Simulation summary

At the DFT-PBE level, Al4P2S3 (P-6m2) shows a lowest optical phonon at the zone centre (negative if imaginary) of 34.62 cm⁻¹. At the rev-vdW-DF2 level, an isolated sheet of Sb2S3 (antimony sulfide) (R-3m) (3L) shows a hole mass (harmonic mean over directions) of 2.932 m_e. At the PBE+D3(BJ) level, HfSnSe2S2 (Cm) shows a hole mass (harmonic mean over directions) of 0.302 m_e and an energy of mixing from HfSnS4 and HfSnSe4 in the P3m1 structure of 3.338 meV/atom. According to DFT (LDA), a (100)-oriented beta-NaFeO2-type zinc germanium nitride surface (slab thickness = 13.6 Å) (remark: doubtful: it includes the strain energy of another functional's geometry) has a surface energy of 2.08 J/m2. Experiment gives Pd (Fm-3m) a work function of 4.98 eV (average value). At the DFT-r2SCAN level, a (0001)-oriented hcp palladium surface (slab thickness = 4.6 Å) shows a work function of 5.21 eV. According to DFT-PBEsol, PbHfSi3O9 (P-6c2) has a calculated band gap of 3.72 eV. At the DFT-r2SCAN level, a chlorine atom occupying an oxygen lattice site (Cl_O) in lithium niobite (LiNbO2) (1 in every 16 substituted) shows a substitution energy of 5.68 eV. At the DFT-PBEsol level, an isolated sheet of Pt3SSe5 (remark: doubtful) shows an ionization energy of 5.90 eV. At the PBE0@PBE level, a (101)-oriented Ca4SiGe surface (P4/mmm) (slab thickness = 12.3 Å) shows a calculated smallest direct gap of 1.917 eV. According to DFT-PBE, an aluminum atom occupying a zinc lattice site (Al_Zn) in rutile-type zinc difluoride (1 in every 8 substituted) has a substitution energy of -2.38 eV. At the PBE0@PBE level, a sheet of HfPtS2Se2 (Pm) (2 layers) shows a calculated band gap of 1.64 eV. When Si (Fd-3m) is measured, the volume is 20.02 Å³/atom (diffraction). At the PET-MAD-S 1.6 (machine-learned potential) level, diamond cubic silicon (Fd-3m) shows a volume of 20.2 Å³/atom.